Calculated properties

1. ZrPtSi in Pnma: DFT (PBEsol) cell volume per atom 16.1 A^3/atom [measured: volume 16.17 Å³/atom (295 K, diffraction)]
2. tetragonal Mn4Se2STe in I-42m: DFT (PBEsol) (remark: not the ground state) cell volume per atom 24.7 A^3/atom
3. BaZnCd6 in P4/mmm, -1% biaxial strain in the (110) plane: PET-MAD-S 1.6 (machine-learned potential) cell volume per atom 25.4 A^3/atom
4. tetragonal Dy2Pd3ZnSi4 in P-4m2: HISS cell volume per atom 16.9 A^3/atom